trigonal In₂Ga₃AlN₆ in No. 156, +0.8% equibiaxial strain in (112̄0) by PET-MAD-S 1.6 (machine-learned potential) -> E(ε) − E(0) 1.674 meV per atom, avg. in-plane stress (+ = tension) 2.670 GPa
orthorhombic ordered In₀.₅Al₀.₅As₀.₅Sb₀.₅ in No. 46, chemically ordered, Ima2 by PET-OMAD-S+D3(BJ) (machine-learned potential) -> volume 27.5 A^3/atom
rhombohedral YScAl₂O₆ in No. 146 by DFT-PBEsol -> lattice constant a 5.191 angstrom, c 13.57 angstrom, ρ 4.466 g/cm^3, mean nearest-neighbour distance 1.971 angstrom
monoclinic AgCu₄Al₅ in No. 12, +3.6% [010] uniaxial strain, lateral dimensions fixed by PET-OMat-S (machine-learned potential) -> E(ε) − E(0) 10.10 meV per atom, uniaxial stress (+ tensile, − compressive) 5.836 GPa
L12 AgAu₃, +0.5% equibiaxial strain in (001) by EAM (force field) -> E(ε) − E(0) 0.230 meV per atom, avg. in-plane stress (+ = tension) 0.431 GPa
Mg2SnTiO6 in Pmm2 by DFT-r2SCAN -> formation energy -2.48 eV/atom
trigonal Cd₂ZnSe₃ in No. 156 by DFT-PBEsol -> formation energy -0.57 eV/atom
Sn3ZnO4, sheet, +3% biaxial strain in its plane by PET-MAD-S 1.6 (machine-learned potential) -> E(ε) − E(0) 18.50 meV per atom, average in-plane stress (tensile positive) 2.542 N/m
EuAuCd in Pnma by PBE+U -> magnetic moment 2.40 μB per atom
tetragonal Fe₃Ni₂ in No. 123, (100) plane strained biaxially by +1.5%, remaining dimensions unchanged by DFT-PBE (remark: doubtful) -> E(ε) − E(0) 6.367 meV per atom
FeB-type ZrSi by DFT-PBE -> DOS near E_F (about ±0.2 eV) 0.263 states/eV per atom
cubic ordered Sn₀.₁₂₅Ge₀.₈₇₅ in No. 215 by DFT-r2SCAN -> formation energy 0.03 eV/atom
cubic CoCu in No. 221, in the unit cell of CoPd by SCAN -> DOS near E_F (about ±0.2 eV) 0.719 states/eV per atom, Fermi-surface average of v_F 4.666 10⁵ m/s, spin polarization near E_F -56.44 %, maximum local spin moment 2.060 μB
ScBiSb₂S₆, two-dimensional crystal by GLLB-SC -> calculated bandgap 2.08 eV
monoclinic AgAsO₂ in No. 5, +1.5% [001] uniaxial strain by PET-OMat-S (machine-learned potential) -> E(ε) − E(0) 0.514 meV per atom, uniaxial stress (+ tensile, − compressive) 0.637 GPa
B1 MgO, -2.4% [111] uniaxial strain, lateral dimensions fixed by PBE+D3(BJ) -> E(ε) − E(0) 6.281 meV per atom, uniaxial stress (+ tensile, − compressive) -8.707 GPa
RuAl2 in I4/mmm by DFT-PBEsol -> elastic stiffness constant C44 173.8 GPa, Poisson's ratio from the Hill-averaged bulk and shear moduli 0.212, polycrystalline P-wave velocity 7.455 km/s, speed of sound (shear waves, polycrystal) 4.507 km/s, elastic Debye temperature θ_D 620.2 K; vs measured: RuAl2 (orthorhombic TiSi2 type, Fddd): Debye temperature 520 K (ceramic, from elastic constants, ultrasonic pulse echo)
1T-NiTe₂, +1% equibiaxial strain in (0001) by DFT (LDA) (remark: without LO-TO splitting) -> highest phonon wavenumber at q = 0 (without LO–TO splitting) 221 cm⁻¹
trigonal Au₅CuSn₆ in No. 164, +0.8% equibiaxial strain in (0001) by DFT-r2SCAN -> volume 22.4 A^3/atom
tetragonal Ag₂CuSn in No. 119 by DFT-PBEsol -> ρ 9.828 g/cm^3, mean nearest-neighbour distance 2.859 angstrom, lattice constant a 4.117 angstrom, c 7.936 angstrom, average of the 12 shortest interatomic distances from the Sn site 2.876 angstrom
tetragonal ordered Cu₃Ta₀.₅Nb₀.₅Se₄ in No. 111 by MS2 -> calculated bandgap 1.58 eV
orthorhombic LaAsTe in No. 62 by HSE06@PBE -> calculated minimum direct energy gap 0.441 eV
W6Ag in Fmmm, +0.8% biaxial strain in the (100) plane by DFT-PBEsol (remark: doubtful) -> E(ε) − E(0) 2.447 meV per atom
hexagonal Ge₃Hf₃N₈ in No. 174 by DFT-PBE -> electron band mass 0.33 m_0
monoclinic CrTiCN in No. 8, (001) plane strained biaxially by +3.6%, remaining dimensions unchanged by DFT (LDA) -> DOS near E_F (about ±0.4 eV) 0.411 states/eV per atom, maximum local spin moment 1.866 μB
orthorhombic FeCoB₂ in No. 31 by DFT-PBE -> calculated bandgap 0.00 eV
orthorhombic YHf₂Zr in No. 25, +3.6% [001] uniaxial strain, lateral dimensions fixed by DFT-r2SCAN -> DOS near E_F (about ±0.2 eV) 0.835 states/eV per atom, Fermi-surface average of v_F 2.888 10⁵ m/s, E(ε) − E(0) 13.05 meV per atom, uniaxial stress (+ tensile, − compressive) 4.444 GPa
AgBi2S3Br in P21/m by DFT-PBEsol -> electron band mass 0.30 m_0
trigonal TlGaAlSb₃ in No. 156 by PET-MAD-S 1.6 (machine-learned potential) -> volume 31.8 A^3/atom
orthorhombic ordered Mo₀.₅W₀.₅O₃ in No. 38, (001) plane strained biaxially by +1.6%, remaining dimensions unchanged by HSE06@PBE -> calculated minimum direct energy gap 2.991 eV
rhombohedral InAg₄Cd₂Sn in No. 166 by PET-OMAD-S (machine-learned potential) -> lowest optical-branch frequency at the BZ center (negative for an imaginary mode) 31.51 cm⁻¹
MnFe3 in P2/m by DFT-PBE -> magnetic moment 1.83 μB per atom